{"formula": "CaMgGe", "sg": "#216", "case": "under biaxial strain of -2% in the (111) plane", "xc": "WC", "calculated band gap [eV]": 0.62}
{"formula": "potassium tellurate(IV) (K2TeO3)", "sg": "#147", "case": "under biaxial strain of -3% in the (0001) plane", "xc": "HSE06@PBE", "calculated band gap [eV]": 4.72}
{"formula": "ordered Mg0.5Zn0.5S0.5Se0.5", "sg": "#156", "xc": "DFT-r2SCAN", "calculated band gap [eV]": 2.60}
{"formula": "MnSiN2", "sg": "Pna21", "case": "spins alternating (001) planes", "xc": "vdW-DF-cx", "calculated band gap [eV]": 1.01, "expt.": "MnSiN2 (Pna21): band gap = 3.5 eV (powder, diffuse reflectance)"}
{"formula": "cubic caesium lead bromide", "sg": "#221", "xc": "SCAN", "calculated band gap [eV]": 2.04}
{"formula": "Sc3AlO6", "sg": "#8", "case": "+0.8% [010] uniaxial strain", "xc": "DFT-PBE", "calculated band gap [eV]": 3.72}
{"formula": "ordered Cd0.5Mg0.25Zn0.25Se", "sg": "#17", "xc": "PBE0@PBE", "calculated band gap [eV]": 2.86}
{"formula": "yttrium monoaluminate (YAlO3)", "sg": "#140", "xc": "PBEsol0", "calculated band gap [eV]": 5.95}